Calculated properties

At the PET-OMat-S (machine-learned potential) level, AlGePt5 (space group P4/mmm) shows a volume of 16.0 Å³ per atom.

According to r2SCAN+SOC, CGaHf2 (space group R3m) has a volume of 16.2 Å³ per atom.

According to PET-MAD-S 1.6 (machine-learned potential), beta-beryllium oxide (+0.5% uniaxial strain along [001]) has a volume of 7.1 Å³ per atom. Measurements on unstrained BeO (P42/mnm) find a volume of 6.97 Å³/atom (diffraction).

At the SOGGA level, germanium-I shows a volume of 22.5 Å³ per atom. In the lab, it shows a volume of 22.64 Å³/atom (298 K, diffraction).

According to DFT-r2SCAN, AlB5P5As (space group Pm) (+1% uniaxial strain along [010]) has a volume of 13.5 Å³ per atom.

At the PET-MAD-S 1.6 (machine-learned potential) level, CNTi2Zr2 (space group Cmmm) shows a volume of 14.6 Å³ per atom.

At the DFT-HSE06 level, HfGe2 (space group Cmcm) (+2% uniaxial strain along [001]) shows a volume of 17.9 Å³ per atom. In the lab, unstrained HfGe2 (Cmcm) shows a volume of 18.03 Å³/atom (diffraction).

According to PBEsol+SOC, rock salt germanium monosulfide (space group Fm-3m) has a volume of 19.1 Å³ per atom. Measurements on GeS (Pnma) find a volume of 20.48 Å³/atom (diffraction).

According to rVV10, alpha-bismuth telluride (at 4.5 GPa) has a volume of 32.8 Å³ per atom. In the lab, Bi2Te3 (R-3m) at ambient pressure shows a volume of 33.87 Å³/atom (diffraction).

At the SCAN0 level, silicon carbide (space group Imm2) (at 16 GPa) shows a volume of 10.3 Å³ per atom. As measured, SiC (27-layer polytype, R3m) at ambient pressure has a volume of 10.34 Å³/atom (diffraction).

At the LDA+SOC level, AlN4Sc2Y (space group P3m1) shows a volume of 13.3 Å³ per atom.

According to LAK, Pb2SSe2Sn (space group P-3m1) has a volume of 29.8 Å³ per atom.

According to DFT-HSE06, Cr2Se3 (space group R-3c) has a volume of 20.0 Å³ per atom. Experimentally, Cr2Se3 (R-3) has a volume of 19.49 Å³/atom (diffraction).

According to r2SCAN+rVV10+SOC, AsHg3P3Sb2 (space group P31m) has a volume of 26.4 Å³ per atom.

According to DFT (LDA), AlLu (space group Pm-3m) has a volume of 20.2 Å³ per atom.

According to DFT-r2SCAN, Cu2LaNi3 (space group Cmmm) has a volume of 14.4 Å³ per atom.

At the DFT-HSE06 level, BCoPtY2 (space group P4/mmm) (-1.5% biaxial strain in the (110) plane) shows a volume of 18.0 Å³ per atom.

At the SevenNet-l3i5 (machine-learned potential) level, ScPbO2Cl (space group I4mm) shows a volume of 18.4 Å³ per atom.

At the r2SCAN+rVV10 level, HfPd (space group P4/nmm) shows a volume of 17.9 Å³ per atom.

At the MACE-MPA-0+D3(BJ) (machine-learned potential) level, GaO3Y (space group R-3c) shows a volume of 11.2 Å³ per atom.

According to CHGNet 0.3.0 (machine-learned potential), CsH2I4K (space group I422) (at 0.5 GPa) has a volume of 37.8 Å³ per atom.

At the MACE-MPA-0 (machine-learned potential) level, CsNa2RbSSe (space group Imm2) shows a volume of 31.6 Å³ per atom.

According to DFT-PBEsol, Al4As2PSb (space group P-42m) (+1.2% uniaxial strain along [110]) has a volume of 23.9 Å³ per atom.

According to DFT-PBEsol, Ba3Lu4O9 (space group R32) (+2% biaxial strain in the (0001) plane) has a volume of 16.4 Å³ per atom. As measured, unstrained Ba3Lu4O9 (R3) has a volume of 16.24 Å³/atom (diffraction).

At the DFT-r2SCAN level, CdSe6Sn5 (space group C2/m) shows a volume of 26.7 Å³ per atom.

At the SG4 level, indium monosulfide (space group Pnnm) (remark: doubtful: it relaxed to a cell whose proportions differ from the given one's by over 8%) shows a volume of 22.5 Å³ per atom. Measurements on it find a volume of 23.29 Å³/atom (diffraction).

At the rVV10 level, S4Se2V3 (space group P3m1) shows a volume of 18.7 Å³ per atom.

At the SOGGA level, AsNbP3Ta3 (space group Cm) shows a volume of 15.7 Å³ per atom.

At the PET-OMat-S (machine-learned potential) level, lithium indium telluride (space group P-3m1) (-0.75% uniaxial strain along [11-20]) shows a volume of 27.9 Å³ per atom.

At the SCAN level, AgBa2P (space group R3m) shows a volume of 38.1 Å³ per atom.

According to DFT-r2SCAN, TbRu2B2 (space group I4/mmm) (-1.5% uniaxial strain along [110]) has a volume of 14.5 Å³ per atom.

According to DFT (LDA), Pb3SnSe3Te (space group R3m) has a volume of 27.9 Å³ per atom.